Calculated properties

Si5Ge in P21 by r²SCAN => volume per atom 18.7 A^3/atom
AgAl7 in P-1 by PET-OMAD-S (machine-learned potential) => volume per atom 16.3 A^3/atom
CaMnRhAsP in Imm2 by HSE => volume per atom 16.1 A^3/atom
In4Ga2N5As in P3m1 by GGA-PBEsol => volume per atom 15.7 A^3/atom
LiY2AuO2Te2 in P-4m2, uniaxial [100] strain of +1.6% by HSE => volume per atom 19.8 A^3/atom
ordered SnSe0.5S0.5 in Pm by r2SCAN+rVV10 => volume per atom 25.6 A^3/atom
TaNbSe in P4/nmm by BEEF-vdW => volume per atom 19.7 A^3/atom
HgBe4STe4 in R3m by GGA-PBEsol => volume per atom 22.6 A^3/atom
TiZrIn in I4mm by N12 => volume per atom 20.2 A^3/atom
Ta4ZrVN6 in P-6 by DFT-LDA => volume per atom 10.9 A^3/atom
SrLa2SnO6 in R-3 by r2SCAN+rVV10 => volume per atom 15.4 A^3/atom
ordered AlP0.6Sb0.4 in R3m by HSE => volume per atom 23.8 A^3/atom
alpha-BaZrP2O8 by HSE => volume per atom 15.2 A^3/atom
YRhNiB2C in I-4m2 by N12 => volume per atom 11.2 A^3/atom
TaNb2Ti2Mo in Cmmm by HSE => volume per atom 17.2 A^3/atom
ordered Sn0.5Si0.5HfO4 in Immm by r²SCAN => volume per atom 11.1 A^3/atom
wurtzite MgSe in P63mc, -1.2% biaxial strain in the (10-10) plane by WC => volume per atom 25.9 A^3/atom
Ga4NP3 in P-4m2 by GFN1-xTB (tight binding) => volume per atom 20.0 A^3/atom
elpasolite Cs2NaLuF6 by r2SCAN+SOC => volume per atom 18.0 A^3/atom
chalcopyrite CuGaTe2 in I-42d, -0.75% uniaxial strain along [001] by GGA-PBEsol => volume per atom 26.7 A^3/atom
ordered GeS0.25Se0.75 in R-3m by r2SCAN50+SOC => volume per atom 21.5 A^3/atom
RbLiO in F-43m by SevenNet-0 (machine-learned potential) => volume per atom 19.1 A^3/atom [measured: RbLiO (Pnma): volume = 17.11 Å³/atom (diffraction)]
PbB2ZrS5O in P1 by GGA-PBEsol => volume per atom 19.8 A^3/atom
ordered Rb0.5K0.5ZnP in P-3m1 by WC => volume per atom 24.6 A^3/atom